Computed values

With r²SCAN, we obtain for Zn2La4O (I4/mmm) a theoretical density of 6.18 g/cm³, a decomposition energy (negative if stable) of 40 meV/atom, an E_coh of 4.11 eV atom⁻¹ and a N(E_F) of 0.41 per eV per atom.
Calculations on AlGaAsP (R3m) with r²SCAN+rVV10 yield a volume of 21.4 Å³ per atom.
With r²SCAN+rVV10, we obtain for Cd2HgSeS2(310) (Cmc21) a γ_surf of 0.42 J/m2.
Calculations on Mn3ZnSr8Ge8O4S24 (I-4) with r²SCAN (remark: the magnetic order is undecided) yield a largest atomic magnetic moment of 4.18 μ_B, a spontaneous magnetization of 0.05 T and a min(E_non-FM) − E_FM of -8 meV per magnetic atom.
Calculations on Sm2O3 (C2/m) with G0W0 from r²SCAN, before the exciton (remark: 4f levels left out) yield a calculated fundamental gap from G0W0 without electron–hole interaction of 5.89 eV.
Calculations on LiCa2Cu2 (Cmmm) with r²SCAN+rVV10 yield an elongation of the Wulff shape of 1.05, a flatness of the Wulff construction of 1.4, a relative area of the most exposed facet family in the Wulff construction of 28 %, a surface energy weighted by Wulff facet area fractions of 0.73 J/m2, a ΔE_f (5 nm particle) of 0.098 eV atom⁻¹ and a sphericity of the equilibrium crystal shape of 0.92.
Calculations on InBi3Te4(0001) (R-3m) with r²SCAN+rVV10 yield a γ_surf of 0.17 J/m2.
Calculations on Nb3Te4S2 (C2/m) with r²SCAN+rVV10 yield an elongation of the Wulff shape of 1.11, a flatness of the Wulff construction of 2.83, a relative area of the most exposed facet family in the Wulff construction of 54 %, a surface energy weighted by Wulff facet area fractions of 0.379 J/m2, a ΔE_f (5 nm particle) of -0.668 eV atom⁻¹ and a sphericity of the equilibrium crystal shape of 0.76.
Calculations on TiLaSbO6 (P312) with HSE yield an enthalpy of formation of -2.70 eV atom⁻¹.
Calculations on the (20-1) surface of In4Se3S2 (C2/m) with r²SCAN+rVV10 yield a γ_surf of 0.30 J/m2.
With r²SCAN, we obtain for Pt8Ge (I4/mmm) a net magnetic moment μ of 0.00 μB/atom.
With r²SCAN, we obtain for Zr15SiO32 (P1) a flatness of the Wulff construction of 1.08, a relative area of the most exposed facet family in the Wulff construction of 24 % and a sphericity of the equilibrium crystal shape of 0.901.
With r²SCAN+U, we obtain for Mn2Na4Si3O10 (C2/c) (remark: the magnetic order is undecided) a net magnetic moment μ of 0.53 μB/atom.
With a fit to the RPA's screening (on r²SCAN's bands), we obtain for NaAlSiO4 (P213) a range-separation parameter of 1.32 Å⁻¹.
Calculations on Ba3ScCO3F7 (Cmcm) with an estimate of Ce³⁺'s light (r²SCAN+U ΔSCF and a learned potential's force constants, scaled to measurement) yield an estimated E_em (Ce³⁺, 5d→4f) of 4.13 eV.
Calculations on Ba7GeTa16O48 (P31m) with GGA-PBEsol yield a net magnetic moment μ of 0.00 μB/atom.
In the lab, CoS2 (Pa-3) shows a saturation moment per atom of 0.28 μB (ground state). Calculations on cattierite (cobalt disulfide) with r²SCAN yield a net magnetic moment μ of 0.33 μB/atom.
Calculations on AcAg (Pm-3m) with r²SCAN yield a theoretical density of 9.00 g/cm³, a decomposition energy (negative if stable) of 11 meV/atom, an E_coh of 3.47 eV atom⁻¹ and a N(E_F) of 0.54 per eV per atom.
With HSE, we obtain for ThCu2Sr2S5 (C2/m) a calculated minimum direct band gap of 2.03 eV, a calculated E_g^SOC of 1.89 eV, a theoretical density of 5.10 g/cm³ and a decomposition energy (negative if stable) of -13 meV/atom.
With r²SCAN, we obtain for Sn3Zn3Cu6Se4S8(023) (Cm) (remark: may be polar) a γ_surf of 0.48 J/m2.
With r²SCAN, we obtain for Rh14Ni (P42/mnm) a largest atomic magnetic moment of 1.14 μ_B, a spontaneous magnetization of 0.75 T, a magnitude of the spin polarization at the Fermi level of 1 % and a min(E_non-FM) − E_FM of 11 meV per magnetic atom.
With GGA-PBEsol, we obtain for TiNb2C2 (C2/c) a net magnetic moment μ of 0.00 μB/atom.
Calculations on the (301) surface of CaAu3Sn2 (Pnma) with r²SCAN yield a γ_surf of 0.64 J/m2.
Calculations on CuAlTeS (I212121) with HSE yield a calculated minimum direct band gap of 1.77 eV.